monoclinic ordered Sn₀.₁Ge₀.₈Si₀.₁ (Cm, No. 8)
functional: PET-OMat-S (machine-learned potential)
atomic volume: 24.6 Å³ per atom

monoclinic Ta₂NbMoC₄ (Cm, No. 8)
functional: PBE
atomic volume: 11.0 Å³ per atom

triclinic ordered Sb₂Se₁.₅Te₁.₅ (P1̄, No. 2), (001) in-plane biaxial strain of +1%
functional: r2SCAN+D3(BJ)
atomic volume: 30.2 Å³ per atom

orthorhombic ordered Zn₀.₅Cd₀.₅Se₀.₅Te₀.₅ (Pmm2, No. 25), under uniaxial strain of -2% in the [010] direction
functional: PBEsol
atomic volume: 27.6 Å³ per atom

rhombohedral CaZnO₂ (R3m, No. 160)
functional: WC
atomic volume: 14.4 Å³ per atom

cubic CuAu (Pm3̄m, No. 221)
functional: PET-OMAD-S (machine-learned potential)
atomic volume: 14.1 Å³ per atom
experiment: CuAu (P4/mmm): volume = 14.39 Å³/atom (diffraction)

D023 HfAl₃
functional: PET-MAD-S 1.6 (machine-learned potential)
atomic volume: 16.9 Å³ per atom

Bi-IV
functional: PBEsol
atomic volume: 30.9 Å³ per atom
experiment: Bi (R-3m): volume = 35.38 Å³/atom (diffraction)

monoclinic ordered Hf₀.₅Ti₀.₅O₂ (C2/m, No. 12)
functional: SevenNet-l3i5 (machine-learned potential)
atomic volume: 13.5 Å³ per atom

MnFe2Pd4Ni5 (Pmmm)
functional: PBEsol
atomic volume: 12.3 Å³ per atom

monoclinic Cd₂SiMoO₇ (Cm, No. 8), under uniaxial strain of -2% in the [010] direction
functional: MACE-MPA-0 (machine-learned potential)
atomic volume: 14.3 Å³ per atom

tetragonal Sn₃CuO₄ (P4mm, No. 99)
functional: PBE+D3(BJ)
atomic volume: 17.0 Å³ per atom